Simulation summary

## BiCs$_{2}$OF$_{5}$ (I4mm, tetragonal)
LDA results
volume per atom: 21 Å^3/atom

## Ag2CuNbTe4 (P-42m)
PBEsol results
volume per atom: 29 Å^3/atom

## MgCdSSe (R3m, rhombohedral), biaxially strained by +0.75% in the (0001) plane
MS-PBEl results
volume per atom: 27 Å^3/atom

## M-YTaO4 (C2/c), at 3 GPa
MACE-MPA-0 (machine-learned potential) results
volume per atom: 12 Å^3/atom
observed: YTaO4 (P2/c) at ambient pressure: volume = 12.22 Å³/atom (diffraction)

## Zn$_{3}$Cd$_{2}$CuO$_{6}$ (R3, rhombohedral)
PET-OMat-S (machine-learned potential) results
volume per atom: 14 Å^3/atom

## IrKTe$_{2}$ (P6$_{3}$/mmc, hexagonal)
r2SCAN results
volume per atom: 28 Å^3/atom

## Mo$_{3}$V$_{3}$N$_{4}$ (P4mm, tetragonal)
PBEsol results
volume per atom: 10 Å^3/atom

## ScZr4TiSi4 (P4/m)
r2SCAN results
volume per atom: 18 Å^3/atom

## AlLaLi$_{2}$Te$_{4}$ (P2/m, monoclinic)
r2SCAN results
volume per atom: 29 Å^3/atom

## GaInS$_{3}$ (Cmc2$_{1}$, orthorhombic), under uniaxial strain of -2% in the [100] direction
rVV10 results
volume per atom: 23 Å^3/atom

## Zn$_{3}$Cd$_{2}$S$_{2}$Se$_{3}$ (Imm2, orthorhombic), biaxially strained by +0.5% in the (001) plane
CHGNet 0.3.0+D3(BJ) (machine-learned potential) results
volume per atom: 24 Å^3/atom

## YCa$_{2}$S$_{3}$ (P-3m1, trigonal), under uniaxial strain of +1.5% in the [0001] direction
r2SCAN results
volume per atom: 22 Å^3/atom

## NbCu3 (Pm-3m)
HSE12 results
volume per atom: 14 Å^3/atom

## In$_{2}$ScYN$_{4}$ (P4mm, tetragonal), biaxially strained by +1% in the (001) plane
SevenNet-l3i5+D3(BJ) (machine-learned potential) results
volume per atom: 13 Å^3/atom

## In$_{4}$NAs$_{3}$ (Pmm2, orthorhombic)
PBEsol results
volume per atom: 24 Å^3/atom

## Cd$_{3}$La$_{2}$Ca (P4/mmm, tetragonal)
PBEsol results
volume per atom: 28 Å^3/atom

## MgGeZn$_{2}$O$_{4}$ (Pmm2, orthorhombic)
MACE-MPA-0 (machine-learned potential) results
volume per atom: 14 Å^3/atom

## beta-Y$_{2}$Si$_{2}$O$_{7}$ (C2/m, monoclinic), biaxially strained by -0.75% in the (100) plane
PET-OMAD-S (machine-learned potential) results
volume per atom: 13 Å^3/atom
observed: unstrained Y2Si2O7 (C2/m): volume = 12.91 Å³/atom (100 K, diffraction)

## ZnBeSe$_{2}$ (Pmc2$_{1}$, orthorhombic)
r2SCAN results
volume per atom: 20 Å^3/atom

## Ga$_{2}$Cu$_{2}$ZrY (P-6m2, hexagonal)
PBEsol results
volume per atom: 17 Å^3/atom

## Al$_{2}$GaIrSc$_{3}$Ge$_{2}$ (Amm2, orthorhombic)
PBEsol results
volume per atom: 17 Å^3/atom

## fluorite-type CoSi$_{2}$, under uniaxial strain of -3% in the [111] direction
r²SCAN-L results
volume per atom: 12 Å^3/atom
observed: unstrained CoSi2 (Fm-3m): volume = 12.87 Å³/atom (diffraction)

## Ni5Ge (P2/m)
SevenNet-0 (machine-learned potential) results
volume per atom: 11 Å^3/atom

## Ag4Hg (Immm)
PBEsol results
volume per atom: 17 Å^3/atom